Simulation summary

VF4 [C2/m] by r2SCAN+U+rVV10 => volume 12.2 Å³/atom; vs observed: VF4 (P21/c): volume = 12.83 Å³/atom (diffraction)
Ba2NpF8 [C2/m] by r2SCAN+U => volume 15.6 Å³/atom